r²SCAN+D3(BJ)-ATM predicts that the Zn$_{4}$S$_{3}$Se(11$\bar{2}$0) surface (P3m1) (9.6 Å thick film) has a valence band maximum below the vacuum level of 6.20 eV.

GGA-PBEsol gives a (010) slab of tin silicide SnSi$_{5}$ (Imm2) (H-terminated 17.8 Å slab) a valence band maximum below the vacuum level of 4.26 eV.

In the lab, ZnSnP2 (I-42d) shows an ionisation energy of 5.2 eV. LDA predicts that the chalcopyrite ZnSnP$_{2}$(110) surface (5.9 Å thick film) has a valence band maximum below the vacuum level of 5.33 eV.

HSE06@PBE predicts that the Si$_{2}$CN$_{4}$(100) surface (Aea2) (11.1 Å thick film) has a valence band maximum below the vacuum level of 7.45 eV.

WC gives a (10$\bar{1}$0) slab of sodium strontium arsenide NaSrAs (P$\bar{6}$2m) (13.5 Å thick film) a valence band maximum below the vacuum level of 2.16 eV.

GGA-PBE predicts that a (100) film of Sc3In2N5 (about 9 Å thick ({211} on the underlying cubic axes)) has a valence band maximum below the vacuum level of 3.65 eV.

GGA-PBE gives the Ba$_{3}$ZnP$_{2}$S(110) surface (P4/mmm) (9.9 Å thick film) a valence band maximum below the vacuum level of 3.34 eV.

HSE06@PBE gives a thin (10$\bar{1}$0)-oriented layer of cadmium oxide CdO (thickness: approx. 12 Å) a valence band maximum below the vacuum level of 6.64 eV.

GGA-PBEsol gives a (010) slab of gallium aluminum arsenide GaAl$_{2}$As$_{3}$ (Imm2) (12.1 Å thick film) a valence band maximum below the vacuum level of 5.19 eV.

GGA-PBE predicts that the Ti$_{2}$N$_{2}$O(010) surface (Cmc2$_{1}$) (12.1 Å thick film) has a valence band maximum below the vacuum level of 4.65 eV.

PBE+rVV10L predicts that a two-dimensional crystal of W$_{2}$MoS$_{3}$Se$_{3}$ (remark: doubtful) has a valence band maximum below the vacuum level of 5.33 eV.

LAK predicts that a two-dimensional crystal of tungsten molybdenum telluride WMoTe$_{4}$ has a valence band maximum below the vacuum level of 4.76 eV.

rev-vdW-DF2 gives a two-dimensional crystal of GeBi$_{2}$Se$_{2}$Te$_{2}$ (R3m) (1-layer slab) a valence band maximum below the vacuum level of 5.23 eV.

HSE06@PBE gives a (11$\bar{2}$0) slab of indium gallium aluminum phosphide InGaAlP$_{3}$ (P3m1) (8.0 Å thick film) a valence band maximum below the vacuum level of 5.91 eV.

RPBE+U predicts that a two-dimensional crystal of Cr$_{2}$I$_{3}$Br$_{3}$ (remark: doubtful) has a valence band maximum below the vacuum level of 6.37 eV.

RPBE predicts that a (100) slab of zirconium oxide ZrO$_{2}$ (P4$_{2}$/nmc) (10.8 Å thick film) has a valence band maximum below the vacuum level of 5.67 eV.

HSE06@PBE gives a two-dimensional crystal of skippenite (Bi$_{2}$Se$_{2}$Te) (3-layer) a valence band maximum below the vacuum level of 5.68 eV.

PBE+D3(BJ) predicts that a two-dimensional crystal of 1T-SnSe$_{2}$ (5-layer) has a valence band maximum below the vacuum level of 5.82 eV.

GGA-PBEsol gives P$_{\mathrm{S}}$ in a sheet of MoSTe (8.33% P-doped) (remark: doubtful) a valence band maximum below the vacuum level of 4.39 eV.

r²SCAN predicts that the In$_{4}$NPAs$_{2}$(11$\bar{2}$0) surface (R3m) (4.1 Å thick film) has a valence band maximum below the vacuum level of 5.57 eV.

optB88-vdW predicts that a two-dimensional crystal of MoPtS$_{3}$Se (Pm) (2-layer) (remark: doubtful) has a valence band maximum below the vacuum level of 5.73 eV.

r²SCAN gives the hexagonal diamond Sn(0001) surface (P6$_{3}$/mmc) (H-terminated 11.4 Å slab) a valence band maximum below the vacuum level of 4.59 eV.

r²SCAN predicts that the (010) surface of LiCoF4 (P21/c) (4.8 Å film) (remark: not the ground state) has a valence band maximum below the vacuum level of 8.26 eV.

GGA-PBEsol gives a (11$\bar{2}$0) slab of indium gallium aluminum antimonide In$_{3}$GaAlSb$_{5}$ (R3m) (4.5 Å thick film) a valence band maximum below the vacuum level of 4.89 eV.

GGA-PBEsol predicts that the TiGeO$_{4}$(010) surface (Cmmm) (6.4 Å thick film) has a valence band maximum below the vacuum level of 7.88 eV.

HSE06 gives a two-dimensional crystal of BN (P$\bar{6}$m2) (2-layer) (remark: doubtful) a valence band maximum below the vacuum level of 6.62 eV.

r²SCAN gives the InAl$_{2}$BSb$_{4}$(11$\bar{2}$0) surface (R3m) (8.4 Å thick film) a valence band maximum below the vacuum level of 4.84 eV.

GGA-PBE predicts that the (001) surface of rock-salt RbF (Fm-3m) (11.5 Å film) has a valence band maximum below the vacuum level of 5.66 eV.

GGA-PBE predicts that the chalcopyrite ZnGeP$_{2}$(110) surface (3.9 Å thick film) has a valence band maximum below the vacuum level of 5.71 eV.

When GaTe (C2/m) is measured, the ionisation energy is 4.95 eV. r²SCAN+D3(BJ) predicts that a two-dimensional crystal of h-GaTe (3-layer) has a valence band maximum below the vacuum level of 4.91 eV.

revPBE gives the (100) surface of β-Ga2O3 (C2/m) (6.0 Å film) a valence band maximum below the vacuum level of 6.91 eV.

rev-vdW-DF2 predicts that a sheet of α-Hg2MoO4 (C2/c) (1 layer) has a valence band maximum below the vacuum level of 7.25 eV.